Computed values

## Cs2AuBi (space group Cmcm), -1.5% biaxial strain in the (001) plane
GGA-PBEsol results
volume: 42 Å³ per atom

## intermetallic Pd<sub>20</sub>AgAu<sub>3</sub> (space group I4/mmm), uniaxial strain ε = +2.4% along [110]
GGA-PBEsol results
volume: 15 Å³ per atom

## intermetallic SrCa<sub>3</sub>Ni<sub>4</sub> (space group P3m1)
r2SCAN+rVV10 results
energy of formation: -0.1 eV per atom

## yttrium manganese iron silicide YMnFeSi<sub>2</sub> (space group F222), F222 atomic arrangement
GGA-PBEsol results
density: 5.729 g/cm³
mean distance to the nearest neighbour: 2.426 Å
lattice constant a: 5.431 Å
lattice constant b: 9.994 Å
lattice constant c: 16.39 Å

## intermetallic Mo<sub>4</sub>Ru<sub>3</sub>Al (space group Pmmm)
r²SCAN results
density: 9.952 g/cm³
mean distance to the nearest neighbour: 2.646 Å
lattice constant a: 2.823 Å
lattice constant b: 4.610 Å
lattice constant c: 9.153 Å
mean distance from the Mo site to its first shell of neighbours: 2.841 Å

## Al<sub>3</sub>CuAs<sub>2</sub>S<sub>2</sub> (space group P-4m2)
PET-OMat-S (machine-learned potential) results
energy of formation: -0.6 eV per atom

## Nb3Mo2Ru (space group Cmmm), -1.5% biaxial strain in the (001) plane
r²SCAN results
longest distance from Ru to its first shell of neighbours: 2.768 Å
strain normal to the (001) plane: 1.020 %

## AlSiO<sub>3</sub> (space group P-31m), uniaxial strain ε = -1% along [1-100]
HSE results
theoretical smallest direct gap: 7.228 eV
hole mass (harmonic mean over directions): 0.791 m_e
energy relative to the unstrained cell: 1.138 meV/atom
uniaxial stress, positive in tension: -3.417 GPa

## Mg<sub>2</sub>Cd<sub>3</sub>STe<sub>4</sub> (space group Cm)
OFR2 results
mean electron mass: 0.15 electron masses

## intermetallic AgZn<sub>5</sub> (space group Cmmm), uniaxial strain ε = -2.25% along [010]
HSE results
theoretical band gap: 0.0 eV

## Ge<sub>5</sub>S<sub>2</sub>Se<sub>3</sub> (space group I4/mmm)
GGA-PBEsol results
volume: 21 Å³ per atom

## titanium vanadium arsenide TiVAs (space group P-62m)
MACE-MPA-0 (machine-learned potential) results
lowest optical phonon at the zone centre (negative if imaginary): 121.8 cm⁻¹

## niobium chromium nitride Nb<sub>2</sub>CrN<sub>3</sub> (space group I4/mmm)
PET-OMat-S (machine-learned potential) results
volume: 10 Å³ per atom

## Zn<sub>3</sub>Hg<sub>3</sub>SSe<sub>5</sub> (space group P3m1), in the Hg<sub>3</sub>Cd<sub>3</sub>SSe<sub>5</sub> lattice
GGA-PBEsol results
elastic constant C44: 17.71 GPa
Poisson's ratio (Hill average): 0.252
longitudinal speed of sound in a polycrystal: 3.111 km/s
transverse speed of sound in a polycrystal: 1.790 km/s
elastic Debye temperature: 194.8 K

## BaFeNiP2 (space group F222)
r²SCAN results
transverse speed of sound in a polycrystal: 2.865 km/s
elastic Debye temperature: 357.1 K

## lead zinc sulfide Pb<sub>2</sub>ZnS<sub>3</sub> (space group I4/mmm)
HSE results
remark: doubtful: it includes the strain energy of another functional's geometry
energy of formation: -0.5 eV per atom

## MoNb<sub>2</sub>Se<sub>4</sub>Te<sub>2</sub> (space group P3m1)
MS2 results
density of states within about 0.2 eV of the Fermi level: 0.789 states/eV per atom

## lithium magnesium bromide Li<sub>2</sub>MgBr<sub>4</sub> (space group Cmmm), uniaxial strain ε = +1.6% along [010]
AM05 results
theoretical smallest direct gap: 4.605 eV

## intermetallic MgTi<sub>3</sub>Ru<sub>4</sub> (space group R-3m), (0001) in-plane biaxial strain of +2%
r²SCAN results
density of states within about 0.2 eV of the Fermi level: 0.588 states/eV per atom
energy relative to the unstrained cell: 10.05 meV/atom
mean in-plane stress, positive in tension: 5.658 GPa

## silver gold gallium selenide AgAuGa<sub>2</sub>Se<sub>4</sub> (space group I-4), uniaxial strain ε = +2.25% along [100]
r²SCAN results
remark: doubtful: this method may have relaxed the cell to another structure than the given one
volume: 25 Å³ per atom

## lanthanum molybdenum carbide La<sub>2</sub>Mo<sub>2</sub>C<sub>3</sub> (space group C2/m)
BEEF-vdW results
volume: 17 Å³ per atom

## 2H-tantalum diselenide, uniaxial strain ε = -1% along [11-20]
rVV10 results
theoretical band gap: 0.0 eV
expt.: unstrained TaSe2 (P63/mmc): band gap = 0 eV (a metal, no gap)

## manganese cobalt fluoride MnCoF<sub>6</sub> (space group R-3)
r²SCAN results
density: 4.115 g/cm³
mean distance to the nearest neighbour: 1.846 Å
lattice constant a: 4.909 Å
lattice constant c: 13.22 Å
mean distance from the Mn site to its 6 nearest neighbours: 1.826 Å

## MoTiCN (space group R3m)
GGA-PBEsol results
volume: 10 Å³ per atom